crystal & space group & system & method & remark & result & experiment \\
\hline
SnPtS$_2$Se$_2$ & Pm & sheet, 1L nanosheet & HSE06@PBE & doubtful & electron affinity χ 4.34 eV & - \\
YSc$_2$N$_3$ & P$\bar{3}$m1 & Ge substitutional on N ($\mathrm{Ge_{N}}$) (next to 3 Sc and 3 Y), 1 of 12 replaced & LDA & doubtful: it includes the strain energy of another functional's geometry & substitutional energy 6.69 eV & - \\
ordered Sn$_{0.5}$Si$_{2.5}$C & Cm & - & r²SCAN & - & mean atomic volume 15.2 A^3/atom & - \\
ordered Ga$_{0.5}$Al$_{0.5}$N & - & (11-20) film, about 8 Å thick, with scandium in place of the outermost aluminum & PW91 & - & calculated min. direct gap 2.103 eV & - \\
CoNi$_3$Si$_8$ & Cmmm & neutral vacancy on the Ni sublattice ($\mathrm{V_{Ni}}$) (site 2 of 2), 24-atom host supercell, chemical potentials taken from the elemental phases & GGA-PBEsol & - & defect formation enthalpy ΔH$_f$ 2.63 eV & - \\
ordered GaP$_{0.5}$Sb$_{0.5}$ (11$\bar{2}$0) & P3m1 & thickness t = 8.3 Å & GGA-PBE & - & ionization energy 4.94 eV & - \\
SiGeC2 & P-4m2 & - & MACE-MPA-0+D3(BJ) (machine-learned potential) & - & Θ$_D$ (elastic) 786.0 K & - \\
Ba$_2$ZrSnO$_6$ & P4/mmm & neutral Ba interstitial ($\mathrm{Ba_{i}}$), supercell of 30 atoms & GGA-PBE & - & calculated maximum gap around the Fermi energy 1.333 eV; calculated occupied-unoccupied gap 0.000 eV & undoped BaZr0.5Sn0.5O3 (alloy, Pm-3m): band gap = 4.2 eV (UV-vis diffuse reflectance at room temperature) \\
ordered Mg$_{0.5}$Zn$_{0.5}$H$_2$O$_2$ & - & sheet & HSE06@PBE & - & electron affinity χ 1.16 eV & - \\
RbMgBO$_3$ & P6$_3$/mmc & neutral vacancy on the Mg sublattice ($\mathrm{V_{Mg}}$), supercell of 36 atoms & r²SCAN & - & total spin moment per cell 2 μ_B; largest atomic spin magnetic moment 0.127 μ_B & - \\
CuAuSn & I4/mmm & (001) surface, 6.4 Å film & GGA-PBEsol & doubtful & mean density of states in a window of roughly ±0.2 eV centred on E$_F$ 0.379 states/eV per atom & - \\
In$_4$Sn (010) & C2/m & thickness t = 3.6 Å & LDA & - & calculated band-gap energy 0.00 eV & - \\
Ni$_3$Al$_4$ & C2/m & - & GGA-PBEsol & - & a-axis length 11.28 angstrom; b-axis length 3.841 angstrom; lattice constant c 4.759 angstrom; theoretical density 4.806 g/cm3; mean distance to the closest neighbouring atom 2.394 angstrom; angle between the a and c axes of the conventional cell 107.8 degrees & - \\
cerium tritelluride & Cmcm & sheet, 1L nanosheet & PBE+D3(BJ) & - & spin polarisation in the vicinity of the Fermi level 82.46 %; largest atomic spin magnetic moment 0.670 μ_B & - \\
magnesium oxide & - & (110) film, about 10 Å thick, with nickel in place of the outermost magnesium & GGA-PBEsol & - & WF 5.62 eV & - \\
covellite copper(II) sulfide & - & - & GGA-PBE & - & mean density of states in a window of roughly ±0.4 eV centred on E$_F$ 0.333 states/eV per atom & - \\